Simulation summary

| formula | space group | case | theory | remark | result | observed |
|---|---|---|---|---|---|---|
| tetragonal ZnAg2SiTe4 | No. 82 | - | r2SCAN | - | magnetic moment per atom 0.00 μB per atom | - |
| NbSe5 | Cmcm | - | r2SCAN | - | second-largest principal plasma energy ħω_p as a fraction of the largest 0.86; α_sol (flat surface) 56 %; visible light transmission (VLT) at 10 nm film thickness 53 %; plasmonic quality factor −ε1/ε2 at 633 nm 0.00; R at 633 nm 41 %; variation of reflectance R with polarisation at 633 nm 23 points | - |
| CaCu4As3 | P4/mmm | - | Meep, on r²SCAN | - | wire-grid extinction ratio (ER) at λ = 365 nm 28.0 dB; TM transmittance of the wire-grid polarizer at 365 nm 65 % | - |
| CdIn4P4Se | R3m | (11-20) surface | r²SCAN+rVV10 | - | ionization potential (IP) 5.47 eV | - |
| MgCN2 | R-3m | - | derived from AMSET without the carriers' screening of phonons (r²SCAN's bands fitted to HSE06's, with spin-orbit coupling), and from the phonons' Boltzmann equation (r²SCAN) | - | peak p-type ZT at 600 K with the lattice thermal conductivity scaled from 300 K 0.0279 | - |
| PbBi2Se4 | R-3m | - | HSE06+D3 | without spin-orbit coupling | calculated band gap Eg 0.70 eV | band gap = 0.32 eV |
| orthorhombic Ga9Cu2Y3(0 3 1) | No. 71 | - | r2SCAN | - | γ_surf 1.12 J/m2 | - |
| Hf2TaMn3 | P-3m1 | double counting: fixed, bands: r2scan, kelvin: 600 | r²SCAN+DMFT at 600 K with a fixed double counting | with mostly assumed scattering | paramagnetic PF (DMFT, 600 K) 0.0 μW/(cm K²); electronic contribution to the thermal conductivity of the paramagnetic phase at 600 K (DMFT) 62.9 W m-1 K-1 | - |
| rhombohedral Pd2CsO3 | No. 166 | temperature: 300, grain: 20 | PBEsol | - | phonon thermal conductivity κph in the best heat-conducting direction at 300 K (Boltzmann transport, PBEsol functional) 7.62 W m-1 K-1; orientation-averaged κph at 300 K with all elements monoisotopic, from PBEsol Boltzmann transport 6.08 W m-1 K-1; 4ph share of the total scattering rate of heat-carrying phonons in a PBEsol phonon BTE calculation at 300 K 9.1 %; PBEsol BTE phonon MFP at 50% thermal conductivity accumulation at 300 K 14.2 nm; κL along a at 300 K (PBEsol, phonon BTE) 7.62 W m-1 K-1; κph,b (300 K, PBEsol BTE) 7.62 W m-1 K-1 | - |
| zinc-blende BeTe | - | - | DD-r²SCANH with spin-orbit coupling | - | calculated band gap Eg 2.74 eV | band gap = 2.7 eV (zincblende) |
| monoclinic TaKS5 | No. 14 | - | HSE06, on the structure from r²SCANh, of the electrons alone, at long wavelengths | - | refractive index from the HSE06 hybrid functional 2.247; Δn (HSE06) 0.529 | - |
| orthorhombic Cd2HgSe2S | No. 36 | - | HSE06+D3 | - | magnetic moment per atom 0.00 μB per atom | - |